KTlSeS in Ima2 (+1.5% uniaxial strain along [010]) was studied in r²SCAN, where its calculated smallest direct gap equals 1.639 eV.
tetragonal ordered BaGe<sub>0.5</sub>Si<sub>0.5</sub>N<sub>2</sub> in I-4 was studied in PBEsol, where its static dielectric constant equals 19.9.
monoclinic ordered TaSi<sub>0.5</sub>Ge<sub>1.5</sub> in C2 was studied in LDA, where its density of states within about 0.2 eV of the Fermi level equals 0.310 states/eV per atom.
CsOsF6 in R-3m was studied in HSE12s, where its magnetic moment equals 0.38 μB/atom.
Within LDA, rhombohedral Al<sub>2</sub>HfN<sub>2</sub> in R-3m is found to have a density of states within about 0.2 eV of the Fermi level of 0.298 states/eV per atom.
Within PBEsol, Cd4SSe3 in Pm (+1.6% biaxial strain in the (001) plane) is found to have a volume of 27.6 Å³/atom.
Within PET-OMat-S+D3(BJ) (machine-learned potential), monoclinic InBiS in C2/m is found to have a volume of 28.7 Å³/atom.
Within PBEsol, cubic NaPd<sub>2</sub> in Fd-3m is found to have a volume of 17.4 Å³/atom.
rhombohedral SrPtZn<sub>2</sub> in R-3m (cell parameters taken from SrPtAl<sub>2</sub>) was studied in r²SCAN, where its resistivity times mean free path, ρλ (in the basal plane) equals 10.77 10⁻¹⁶ Ω m² and its resistivity times mean free path, ρλ (along c) equals 52.90 10⁻¹⁶ Ω m².
Within HSE06+D3(BJ), monoclinic N (nitrogen) in C2/c (at 4 gigapascals) is found to have a volume of 14.6 Å³/atom.
Within r2SCAN+D3(BJ), rhombohedral CaMgSbCl in R-3m is found to have a lowest optical phonon at the zone centre (negative if imaginary) of 67.12 cm⁻¹.
Within HSE06, MgSnPAs in Cc is found to have a lattice constant a of 8.479 Å, a lattice constant b of 8.480 Å, a lattice constant c of 7.199 Å, a density of 3.936 g/cm³, a mean distance to the nearest neighbour of 2.548 Å and a β of the conventional cell of 125.8 °.
trigonal CSi<sub>3</sub> in P-3m1 was studied in SCAN, where its density of states within about 0.2 eV of the Fermi level equals 0.153 states/eV per atom.
Within GW (G₀W₀@r2SCAN), rhombohedral GaScO<sub>3</sub> in R3c is found to have a calculated band gap of 6.00 eV.
TiP-type zirconium monoarsenide in P6<sub>3</sub>/mmc was studied in r²SCAN, where its volume equals 20.5 Å³/atom. Experimentally, it has a volume of 20.16 Å³/atom (diffraction).
Within r²SCAN, tetragonal Ta<sub>2</sub>V<sub>2</sub>WFe in P4mm (remark: doubtful) is found to have a density of 12.99 g/cm³, a mean distance to the nearest neighbour of 2.647 Å, a lattice constant a of 3.100 Å, a lattice constant c of 9.356 Å and a mean distance from the Fe site to its 14 nearest neighbours of 2.835 Å.